First-principles data

| compound | symmetry | system | functional | remark | result | experimental value |
|---|---|---|---|---|---|---|
| (10-10) delafossite CuInO2 surface | R-3m | 3.8 Å film | PBEsol | - | surface energy γ 1.2 J m⁻² | - |
| diamond cubic Si | Fd-3m | - | PBEsol | - | calculated band-gap energy 0.5 eV | band gap 1.12 eV (diamond cubic, 300 K, absorptance spectroscopy with Tauc analysis) |
| BaSrZr2O6 | R3m | - | r2SCAN | - | formation energy per atom -3.6 eV atom⁻¹ | - |
| CuPt-ordered Ga2AsSb | R3m | (11-20) surface, 8.3 Å film | PBE | doubtful: it includes the strain energy of another functional's geometry | surface energy γ 0.5 J m⁻² | - |
| Ta2O5 | Cmmm | - | PBE | - | calculated minimum direct band gap 2.770 eV | Ta2O5 (Amm2): band gap 4.0 eV (powder, diffuse reflectance) |
| Al3 B1 N4 | - | ultrathin sheet | r2SCAN | - | IP 5.6 eV | - |
| As1 Au1 K5 P1 | P63mc | - | revPBE | - | average electron effective mass 0.27 m_e | - |
| LiLaSb2 | P4/nmm | (100) surface, 8.7 Å film | vdW-DF-cx | doubtful | average DOS within approximately ±0.2 eV of the Fermi level 0.394 states/eV per atom | - |